Computed values

ordered TaAs₁.₂₅P₀.₇₅ (P1, #1) was studied in HISS, where its calculated energy gap equals 0.00 eV.
Within r²SCAN+SOC, Ti₂MoAl (Ama2, #40) is found to have a heat of formation of -0.27 eV atom⁻¹.
YPd4Ag (F-43m) was studied in HISS, where its N(E) within ~0.2 eV of E_F equals 0.578 states/eV per atom.
PbSnSSe (Cm, #8) was studied in r2SCAN, where its volume equals 27.8 Å³/atom.
Within r2SCAN, CaCdAsH (P63mc) is found to have a volume of 20.2 Å³/atom.
Within evGW@r²SCAN, ordered In₀.₇₅Ga₀.₂₅P₀.₅Sb₀.₅ (C2, #5) (+2% biaxial strain in the (100) plane) is found to have a calculated smallest valence-to-conduction band gap at the same k-point of 0.703 eV.
Sc2MoO6 (I-42m) was studied in r²SCAN+rVV10, where its calculated energy gap equals 3.59 eV.
Within PBE0, NiGa2S4 (C2/m) (-3% uniaxial strain along [010]) is found to have a calculated energy gap of 2.47 eV. Measurements on unstrained NiGa2S4 (trigonal layered, P-3m1) find an optical gap of 1.5 eV (single crystal, reflectance with Kramers-Kronig analysis).
LaAgO₂ (P6₃/mmc, #194) was studied in PBEsol, where its lowest ω_opt(Γ) (< 0 if imaginary) equals 25.70 cm-1, its ⟨ε_∞⟩ equals 4.945, its static refractive index n(0) averaged over directions equals 2.224 and its birefringence Δn (n_e − n_o) equals -0.067.
KCaIrH₆ (F-43m, #216) was studied in PBEsol, where its conduction-band effective mass equals 0.57 m₀.
TaMo₄ (I4/m, #87) (+3.6% biaxial strain in the (001) plane) was studied in PBEsol, where its N(E) within ~0.2 eV of E_F equals 0.539 states/eV per atom, its E_strain equals 61.64 meV atom⁻¹ and its half-trace of the in-plane stress tensor (compression negative) equals 16.31 GPa.
Within rVV10, HfTiNbSe₆ (R3, #146) is found to have a heat of formation of -1.02 eV atom⁻¹.
Within HSE06, Ru₂Co (P-62m, #189) is found to have a calculated energy gap of 0.00 eV.
MoAg (P21/m) was studied in PBEsol (remark: doubtful), where its average band velocity magnitude at E_F equals 4.747 10⁵ m/s.
GeBi₂Se₄ (R-3m, #166) (at 1.5 GPa) was studied in DSH, where its calculated smallest valence-to-conduction band gap at the same k-point equals 0.649 eV.
Co₂PtNi (I4/mmm, #139) (-3% biaxial strain in the (100) plane) was studied in rMS-RPBEl, where its net magnetization equals 1.22 Bohr magnetons per atom.
Within rev-vdW-DF2, delafossite LaCuO₂ (+2.4% biaxial strain in the (0001) plane) (remark: without LO-TO splitting) is found to have a highest-frequency Γ mode without LO–TO splitting of 622 cm-1. When unstrained LaCuO2 (3-layer polytype, R-3m) is measured, the highest zone-centre phonon is 652 cm⁻¹ (powder, Raman).
Within SG4, Ca4CuZn (P4/mmm) is found to have a volume of 28.6 Å³/atom.
Within SevenNet-0 (machine-learned potential), ScHfP₂ (P4/mmm, #123) (remark: without LO-TO splitting) is found to have a highest-frequency Γ mode without LO–TO splitting of 308 cm-1.
Within PBEsol+D4, Li6OTe2 (P-3m1) is found to have a lowest ω_opt(Γ) (< 0 if imaginary) of 94.05 cm-1, a ⟨ε_∞⟩ of 6.095, a static refractive index n(0) averaged over directions of 2.469 and a birefringence Δn (n_e − n_o) of 0.095.
ZrCoAs (F-43m, #216) (-1.2% biaxial strain in the (001) plane) was studied in r2SCAN, where its volume equals 16.0 Å³/atom.
ZnGeO₃ (Amm2, #38) (+2.4% uniaxial strain along [010]) was studied in r²SCAN+D3(BJ)-ATM, where its lowest ω_opt(Γ) (< 0 if imaginary) equals 74.60 cm-1, its ⟨ε_∞⟩ equals 3.140 and its static refractive index n(0) averaged over directions equals 1.772.
Al₂BPAs₂ (P3m1, #156) (at 3 GPa) was studied in HSE06, where its calculated energy gap equals 1.22 eV.
Zr3MoPt2 (P4/mmm) was studied in mBEEF, where its N(E) within ~0.2 eV of E_F equals 0.805 states/eV per atom.
Within PBEsol, ordered Cd₀.₆Hg₀.₄S₀.₄Te₀.₆ (Imm2, #44) is found to have a calculated energy gap of 0.00 eV.
Within HISS, 2H-Au (remark: without LO-TO splitting) is found to have a highest-frequency Γ mode without LO–TO splitting of 146 cm-1.
Hf₂Ge (I4/mcm, #140) (-3% biaxial strain in the (001) plane) was studied in PBEsol (remark: without LO-TO splitting), where its highest-frequency Γ mode without LO–TO splitting equals 264 cm-1.
Within r2SCAN, CaF2-type FeSi₂ (+3.6% biaxial strain in the (001) plane) (remark: without LO-TO splitting) is found to have a highest-frequency Γ mode without LO–TO splitting of 351 cm-1.
BaMg₂In₂ (I4/mmm, #139) (on the lattice of BaMg2Au2) was studied in rSCAN, where its N(E) within ~0.2 eV of E_F equals 0.574 states/eV per atom.
Within PBEsol, ordered LiIn₀.₅Al₀.₅S₂ (I-42m, #121) is found to have a highest Γ-point phonon frequency of the simulation cell of 458.1 cm-1.
LuAlCl₆ (C2, #5) was studied in HSE06+D3, where its volume equals 26.6 Å³/atom.
Within LDA, ordered Si₀.₅Sn₀.₅ (Imm2, #44) (-1.5% uniaxial strain along [001]) is found to have a calculated energy gap of 0.00 eV.